DFT results

Compound; Space group; System; Theory; Remark; Result; experiment
ordered InAs0.6Sb0.4; Imm2, no. 44; -; SevenNet-0 (machine-learned potential); -; bulk elastic modulus 39 GPa; -
In4PAs2Sb; P3m1, no. 156; -; r2SCAN; without LO-TO splitting; highest-frequency Γ mode without LO–TO splitting 310 cm^-1; -
PtMn; P4/mmm, no. 123; +3% equibiaxial strain in (001); PBEsol; doubtful: the run may have ended in a false, metastable or unconverged electronic or spin state; "lattice parameter a 2.826 angstrom; lattice constant c 3.571 angstrom; density 14.56 g cm⁻³; average nearest-neighbor distance 2.680 angstrom; shortest Mn–X distance (X in the first shell) 2.680 angstrom; longest Mn bond length in the first coordination shell 2.826 angstrom"; unstrained PtMn (P4/mmm): a = 2.83, c = 3.66 Å (diffraction)
Ga2InAs2Sb; Imm2, no. 44; -; r2SCAN; without LO-TO splitting; highest-frequency Γ mode without LO–TO splitting 257 cm^-1; -
Ti2HfN3; Immm, no. 71; under uniaxial strain of +1.2% in the [100] direction; PET-OMat-S (machine-learned potential); -; cell volume per atom 10.5 Å³/atom; -
Ni2Fe3; C2/m, no. 12; +1.2% equibiaxial strain in (100); PBEsol; -; "largest local spin magnetic moment μ_spin 2.518 μB; ⟨σ∥⟩ (tension positive) 1.410 GPa"; unstrained Fe0.6Ni0.4 (alloy, Fm-3m): ordered moment = 2.44 μB (polycrystal, for Fe, 298 K, disordered, neutron scattering)
ordered NbS0.25Se1.75; P3m1, no. 156; -3% biaxial strain parallel to (0001), zero out-of-plane strain; PBE+D3(BJ); -; "density of states N(E) averaged over approximately EF ± 0.4 eV 0.671 states/eV per atom; elastic strain energy 25.52 meV atom⁻¹; ⟨σ∥⟩ (tension positive) -6.757 GPa"; -
Bi6AuGa3In2; P3m1, no. 156; -; LDA; -; density of states N(E) averaged over approximately EF ± 0.4 eV 0.308 states/eV per atom; -
RbOH; Cmcm, no. 63; +2% equibiaxial strain in (001); r2SCAN; -; lowest optical phonon frequency at Γ (imaginary shown as negative) -289.6 cm^-1; -
ZrGeSi2O8; Cmm2, no. 35; -; rigid-ion Morse (force field); -; cell volume per atom 9.7 Å³/atom; -
Se; P3121, no. 152; -; PBE+D3(BJ); -; average electron effective mass 0.10 m₀; -
GeSi4C; Imm2, no. 44; under uniaxial strain of +2% in the [001] direction; LDA; -; "density of states N(E) averaged over approximately EF ± 0.2 eV 0.069 states/eV per atom; elastic strain energy 3.189 meV atom⁻¹; tension-positive uniaxial stress 3.084 GPa"; -
Ba2CuB6O12; R-3; -; rev-vdW-DF2; doubtful: it includes the strain energy of another functional's geometry; enthalpy of formation -2.56 eV per atom; -
MoCaTe2Cl; I-4m2, no. 119; -; r2SCAN; -; density of states N(E) averaged over approximately EF ± 0.2 eV 0.756 states/eV per atom; -
BaNa2NI; P4/mmm, no. 123; -; PET-OMat-S (machine-learned potential); -; enthalpy of formation -0.58 eV per atom; -
Bi3SbTe6; -; two-dimensional (2D) nanosheet, biaxial in-plane strain ε = +3.2%; r2SCAN; -; average electron effective mass 0.10 m₀; -
Zn5Ag2Mn3; P4/mmm, no. 123; -; MACE-MPA-0 (machine-learned potential); -; cell volume per atom 14.6 Å³/atom; -
Hg2Zn2S3Se; Pmm2, no. 25; +1.6% strain along the [100] axis, no transverse cell relaxation; HSE06@PBE; -; computed E_gap 1.11 eV; -
CSi3O8; C2/m; -; r2SCAN; -; enthalpy of formation -1.91 eV per atom; -
W2Zr; Fd-3m, no. 227; -; PET-MAD-S 1.6 (machine-learned potential); -; cell volume per atom 18.6 Å³/atom; volume = 18.40 Å³/atom (diffraction)
ordered Sn0.5Ge0.1Si0.4; Imm2, no. 44; -2% equibiaxial strain in (001); LDA; -; "elastic strain energy 7.514 meV atom⁻¹; ⟨σ∥⟩ (tension positive) -2.257 GPa"; -
AlFeBi2O6; R3, no. 146; under uniaxial strain of +2.4% in the [1-100] direction; PBE; not the ground state; cell volume per atom 12.5 Å³/atom; -
HfZrTa2Te8; P2/m; -; PBE+D3(BJ); -; cell volume per atom 26.7 Å³/atom; -
TaScO4; I41md, no. 109; -; r2SCAN; -; average electron effective mass 0.95 m₀; -